{"compound": "MoSi", "space_group": "P213", "method": "SevenNet-0 (machine-learned potential)", "formation energy from the elements [eV atom⁻¹]": -0.56}
{"compound": "rhombohedral potassium tetraselenoantimonate (K3SbSe4)", "space_group": "R3c, #161", "method": "r2SCAN+rVV10", "remark": "doubtful: it includes the strain energy of another functional's geometry", "formation energy from the elements [eV atom⁻¹]": -1.02}
{"compound": "hexagonal close-packed nickel", "system": "(0001) facet, 18.4 Å thick film", "method": "revPBE", "magnetic moment per atom [μ_B/atom]": 0.65}
{"compound": "monoclinic Co2NiS2Sn2", "space_group": "C2/m, #12", "method": "SevenNet-l3i5 (machine-learned potential)", "Hill shear modulus [GPa]": 29.21, "modulus of elasticity (Hill average) [GPa]": 78.12, "ω_max(Γ) of the simulation cell [cm⁻¹]": 356.4, "formation energy referenced to the R-3m phases of Ni3Sn2S2 and Co3Sn2S2 [meV/atom]": 7.687, "isotropic Poisson ratio (VRH)": 0.338, "polycrystalline longitudinal sound velocity [km s⁻¹]": 4.104}
{"compound": "1T-PtSe2", "space_group": "P-3m1", "system": "sheet, 2 layers", "method": "DFT-r2SCAN", "calculated E_gap [eV]": 0.64, "lab value": "PtSe2 (layered 1T, P-3m1): band gap 0.6 eV (few layers, 2 layers, scanning tunneling spectroscopy)"}
{"compound": "WMoS2Te2", "space_group": "Cm", "system": "sheet, 2 layers", "method": "DFT (LDA)", "remark": "doubtful", "VBM depth below vacuum [eV]": 5.96}
{"compound": "ScIn2AlN4", "space_group": "Cm", "system": "(010) surface, 3.4 Å film", "method": "DFT-PBE", "conduction band minimum below the vacuum level [eV]": 2.98}
{"compound": "6H-cadmium(II) iodide", "space_group": "P3m1, #156", "method": "PBE+D3(BJ)", "average volume per atom [Å³ per atom]": 35.4, "lab value": "CdI2 (R-3m): volume 35.47 Å³/atom (diffraction)"}
{"compound": "orthorhombic ordered SnS1.5Se0.5", "space_group": "Imm2, #44", "system": "arsenic dopant on a sulfur site (AsS) (site 2 of 3), 1 out of 12", "method": "DFT-r2SCAN", "remark": "doubtful", "cell spin magnetic moment [Bohr magnetons]": 0.332, "largest local spin magnetic moment μ_spin [Bohr magnetons]": 0.091}
{"compound": "monoclinic HfS4Sn", "space_group": "Pc, #7", "method": "MACE-MPA-0 (machine-learned potential)", "average volume per atom [Å³ per atom]": 20.5}
{"compound": "face-centered cubic ruthenium metal", "system": "(110) facet, 8.1 Å thick film", "method": "DFT-PBE", "DOS within ~0.2 eV of EF [states/eV per atom]": 1.258}
{"compound": "ordered Ta0.5Nb0.5C", "system": "(110) surface slab, ~11 Å thick ({100} of the parent cubic lattice), outermost Nb replaced by W", "method": "DFT-PBEsol", "remark": "doubtful", "DOS within ~0.2 eV of EF [states/eV per atom]": 0.362}